First-principles data

Task: estimate the r2SCAN+SOC result for Li7Al in P-1 (on the lattice of Ag7Al).
Answer: average DOS within approximately ±0.2 eV of the Fermi level 0.349 states/eV per atom

Task: estimate the SevenNet-0 (machine-learned potential) result for SbSO in I4/mmm.
Answer: average volume per atom 17.7 Å³/atom

Task: estimate the r²SCAN result for HfZrSiO6 in P3m1 (remark: doubtful).
Answer: directionally averaged hole effective mass (harmonic mean) 1.418 m0

Task: estimate the PBEsol result for TaO in P4/nmm.
Answer: average volume per atom 11.3 Å³/atom
In experiments on TaO (Fm-3m), the volume is 10.81 Å³/atom (diffraction).

Task: estimate the HSE06 result for GaLiTl2F6 in Fm-3m.
Answer: theoretical E_gap 5.46 eV

Q: What does SevenNet-0 (machine-learned potential) give for HfPd8 in I4/mmm?
A: The ΔE_f is -0.47 eV per atom.

Task: estimate the r2SCAN+D3(BJ) result for CSe2 in P42/mnm (remark: doubtful).
Answer: directionally averaged hole effective mass (harmonic mean) 1.184 m0

Task: estimate the r2SCAN+rVV10 result for SnPbSe2 in Amm2.
Answer: a 4.316 angstrom, lattice parameter b 4.267 angstrom, lattice parameter c 11.88 angstrom, density 7.344 g/cm3 and mean nearest-neighbour distance 2.761 angstrom

Task: estimate the RPA@r2SCAN result for GeSi5C6 in P-4m2.
Answer: ΔE_f -0.24 eV per atom

Task: estimate the WC result for Ba4P2S in Fd-3m (remark: doubtful: it includes the strain energy of another functional's geometry).
Answer: ΔE_f -1.27 eV per atom

Task: estimate the LDA result for In5Cu2Ag in Cm (remark: doubtful: the k-mesh, or the interpolation on it, may be too coarse).
Answer: average DOS within approximately ±0.2 eV of the Fermi level 0.339 states/eV per atom

Q: What does r²SCAN give for Li2InNaRb4Te4 in I-42m (remark: without LO-TO splitting)?
A: The maximum zone-center phonon frequency (no LO-TO splitting) is 228 cm^-1.